First-principles data

Formula & Symmetry & System & experiment & Method & Remark & Result \\
\hline
orthorhombic Rh$_{5}$Ir$_{5}$Mn$_{2}$ & Pmmm & 1 + 1 superlattice & - & MACE-MPA-0 (machine-learned potential) & - & E$_{f}$ -0.11 eV atom⁻¹ \\
orthorhombic BiInAu$_{3}$Sb & Cmme & 2 + 2 superlattice & - & HSE06 & doubtful: it includes the strain energy of another functional's geometry & E$_{f}$ -0.03 eV atom⁻¹ \\
orthorhombic Pd$_{4}$Si & Cmmm & - & - & PET-OMat-S (machine-learned potential) & - & E$_{f}$ -0.47 eV atom⁻¹ \\
HfTiNb4 & Amm2 & 1 + 1 superlattice & - & r2SCAN & - & electronic density of states near the Fermi level (within about 0.4 eV) 1.375 states/eV per atom \\
CaZnBiH & P3m1 & - & - & r2SCAN & - & E$_{f}$ -0.52 eV atom⁻¹ \\
1T-manganese diselenide & P-3m1 & - & - & r2SCAN+rVV10 & - & theoretical density 5.640 g/cm³; mean distance to the closest neighbouring atom 2.489 angstrom; lattice parameter a 3.577 angstrom; lattice parameter c 5.655 angstrom; average bond length from Se to its 3 closest atoms 2.489 angstrom \\
orthorhombic Mo$_{2}$V$_{4}$TiHfN$_{4}$ & Pmm2 & 1 + 1 superlattice & - & PET-OMAD-S (machine-learned potential) & - & bulk modulus 176 GPa \\
tetragonal Sn$_{2}$Au$_{2}$Sr & P4/nmm & - & - & r2SCAN & - & theoretical energy band gap 0.00 eV \\
CaLaCuSe3 & P21/m & - & - & PBEsol & - & E$_{f}$ -1.52 eV atom⁻¹ \\
trigonal Al$_{3}$Pt$_{2}$ & P-3m1 & - & formation enthalpy = -475 kJ/mol (quoted from the de Boer and Pretorius compilations) & PBEsol & - & E$_{f}$ -1.00 eV atom⁻¹ \\
tetragonal GaInAg$_{2}$Pt$_{4}$ & P4/mmm & 1 + 1 superlattice & - & PBEsol & - & E$_{f}$ -0.31 eV atom⁻¹ \\
Ge4SeSTe2 & Pm & 1 + 1 superlattice & - & rev-vdW-DF2 & - & E$_{onset}$ (α = 10 μm⁻¹) 0.914 eV; reflectance at 589 nm 51.45 %; refractive index at a wavelength of 589 nm 4.991; imaginary part of the refractive index at 589 nm 2.286; refractive index at a wavelength of 193 nm 0.961; imaginary part of the refractive index at 193 nm 1.931 \\
trigonal GaInAs$_{2}$ & P3m1 & 1 + 1 superlattice & - & r2SCAN & - & G$_{Hill}$ 34.32 GPa; E$_{Hill}$ 86.93 GPa; Poisson's ratio (Hill) 0.267; Vickers hardness predicted by an empirical model 5.182 GPa; polycrystalline longitudinal sound velocity 4.460 km s⁻¹; shear sound speed (polycrystalline) 2.516 km s⁻¹ \\
orthorhombic PbInTi$_{4}$ & Amm2 & 1 + 1 superlattice & - & r2SCAN & - & theoretical energy band gap 0.00 eV \\
tetragonal Mo$_{8}$NbTa & P4/m & 1 + 1 superlattice & - & r2SCAN & - & E$_{f}$ -0.09 eV atom⁻¹ \\
monoclinic ZrHfMg & P2/m & 1 + 1 superlattice & - & LAK & doubtful: it includes the strain energy of another functional's geometry & E$_{f}$ 0.04 eV atom⁻¹ \\
hcp Y & P63/mmc & - & band gap = 0 eV (α, a metal, no gap) & HSE06 & - & theoretical energy band gap 0.00 eV \\
cubic perovskite strontium germanate & - & - & SrGeO3 (triclinic, P-1): density = 4.47 g/cm³ (direct density measurement) & r2SCAN & - & theoretical density 6.255 g/cm³; mean distance to the closest neighbouring atom 2.063 angstrom; lattice parameter a 3.809 angstrom; average bond length from Ge to its 6 closest atoms 1.905 angstrom \\
orthorhombic Al$_{2}$Pd$_{4}$CaSr & Pmm2 & 1 + 1 superlattice & - & SCAN & doubtful: it includes the strain energy of another functional's geometry & E$_{f}$ -0.86 eV atom⁻¹ \\
rhombohedral Mo$_{3}$Cr$_{3}$Si$_{2}$ & R32 & 1 + 1 superlattice & - & r2SCAN & - & E$_{f}$ -0.18 eV atom⁻¹ \\
Ti2ZnN & R-3m & - & - & SCAN & - & electronic density of states near the Fermi level (within about 0.4 eV) 0.548 states/eV per atom \\
tetragonal Ga$_{2}$HgZnNi$_{2}$ & P-4m2 & 2 + 2 superlattice & - & r2SCAN & - & mean atomic volume 16.0 Å3/atom \\
hexagonal NbScCN & P-6m2 & 2 + 2 superlattice & - & HSE06 & - & theoretical energy band gap 0.00 eV \\
tetragonal AlMnV$_{2}$ & P4$_{2}$/mmc & - & - & PBEsol & - & mean atomic volume 12.4 Å3/atom \\